DFT results

Formula & Space group & Theory & Result & expt. \\
\hline
In(OH)3 & R3c & HSE06 & calculated smallest direct band-gap energy E$_g$,dir 4.70 eV & In(OH)3 (cubic, Im-3): band gap = 4.99 eV (powder, UV-vis diffuse reflectance) \\
Zr$_2$MoO$_{12}$P$_2$ & C2/c & r2SCAN+U & E$_f$ -2.9 eV per atom & - \\
TaNiSr$_4$O$_8$ & Cmmm & r2SCAN+U & E$_f$ -2.9 eV per atom & - \\
PdLi$_2$O$_2$ & Immm & HSE06 & calculated band gap 3.2 eV & - \\